Formula; Symmetry; System; lab value; Functional; Remark; Result
Ga2S2BrI; Pmm2; -; -; PET-OMat-S+D3(BJ) (machine-learned potential); -; lowest optical phonon at the zone centre (negative if imaginary) 40.21 cm⁻¹
Mg₄IrPtAl₂; No. 187; -; -; SCAN+rVV10; -; volume 17.2 Å³ per atom
SiO₂; No. 5; -1.6% biaxial strain parallel to (010); unstrained SiO2 (P3121): volume = 12.56 Å³/atom (diffraction); Tersoff (force field); -; volume 15.6 Å³ per atom
LaPbO2Br; I4mm; +1% biaxial strain in the (001) plane; -; r²SCANh; -; calculated smallest direct gap 4.199 eV
Cd₃MgSeTe₃; No. 160; -; -; GGA-PBEsol; doubtful; "mean lattice thermal conductivity at 300 K 3.591 W/(m K); lattice thermal conductivity across the c axis at 300 K 3.929 W/(m K); lattice thermal conductivity along the c axis at 300 K 2.914 W/(m K); mean lattice thermal conductivity at 300 K with a single isotope of each element 3.638 W/(m K)"
InHCl; No. 139; pressurized to 6 GPa; -; HISS; without LO-TO splitting; highest zone-center phonon 4400 cm⁻¹
ZrTaAlC; No. 187; -; -; r2SCAN meta-GGA; -; formation energy -0.70 eV per atom
NaCl-type NaH; -; -; -; PET-OMAD-S (machine-learned potential); -; "shear modulus (Hill average) 18.23 GPa; Young's modulus (Hill average) 42.99 GPa; elastic constant C11 45.46 GPa; elastic constant C12 10.75 GPa; elastic constant C44 18.84 GPa; highest zone-centre vibration of the computed cell 833.9 cm⁻¹"